[LDA] beta-diarsenic tritelluride [R3̄m, no. 166], +1.6% equibiaxial strain in (0001) (remark: without LO-TO splitting): highest Γ-point phonon frequency = 188 cm-1; vs experimental value: unstrained As2Te3 (R-3m): highest zone-centre phonon = 198.3 cm⁻¹ (powder, 295 K, Raman scattering)
[r²SCAN+D3(BJ)] indium oxide chloride [Pmmn, no. 59] (remark: without LO-TO splitting): highest Γ-point phonon frequency = 641 cm-1